Computed values

According to DFT-r2SCAN, BaNi2B2O6 [I4/mcm] has a magnetic moment of 0.00 μB per atom.
At the DFT-r2SCAN level, hexagonal Gd2O3 [P-3m1] (+2.4% uniaxial strain along [0001]) shows a magnetic moment of 2.80 μB per atom.
According to DFT-PBE, TiVO4 [I-4m2] (+0.5% uniaxial strain along [001]) has a magnetic moment of 0.17 μB per atom.
At the rev-vdW-DF2 level, SnZrReSe6 [P3m1] shows a magnetic moment of 0.09 μB per atom.
At the DFT-PBE level, FeMn2Ni [#123] (keeping the FePt2Ni lattice) (remark: doubtful) shows a magnetic moment of 2.58 μB per atom.
According to DFT-PBEsol, FeNiB [#69] has a magnetic moment of 0.55 μB per atom.
According to DFT-PBEsol, a sheet of HfVS4 (on the lattice of HfVSe4) has a magnetic moment of 0.17 μB per atom.
According to DFT (LDA), L12 trinickel aluminide has a magnetic moment of 0.14 μB per atom. In the lab, it shows a saturation moment per atom of 0.0575 μB (L12).
At the DFT (LDA) level, a two-dimensional crystal of AgCrP2Se6 (uniaxially strained in-plane by +3.6%, normal to a shortest lattice vector, remaining dimensions unchanged) shows a magnetic moment of 0.30 μB per atom.
At the DFT (LDA) level, Mn2P2O7 (manganese pyrophosphate) [#14] (+1.6% (001) biaxial strain) (remark: not the ground state) shows a magnetic moment of 0.91 μB per atom.
At the DFT-r2SCAN level, a two-dimensional crystal of MnFeP2Se6 shows a magnetic moment of 0.90 μB per atom.
According to DFT-PBE, FeZn13 [C2/m] (+1% biaxial strain in the (001) plane) has a magnetic moment of 0.05 μB per atom.
According to DFT-r2SCAN, AgV6O15F [Amm2] has a magnetic moment of 0.00 μB per atom.
At the DFT (LDA) level, tetrataenite (NiFe) shows a magnetic moment of 1.58 μB per atom. Measurements on NiFe (alloy, Fm-3m) find a saturation moment per atom of 1.64 μB (magnetic induction).
According to r2SCAN+rVV10, rutile-type iron(II) fluoride (keeping the MnF2 lattice) has a magnetic moment of 0.00 μB per atom. In the lab, FeF2 (amorphous) shows a saturation moment per atom of 1.3 μB (film, approximate; saturated at high field, below 21 K, magnetization).
According to DFT-r2SCAN, BaGd [#221] (-1% (001) biaxial strain) has a magnetic moment of 4.01 μB per atom.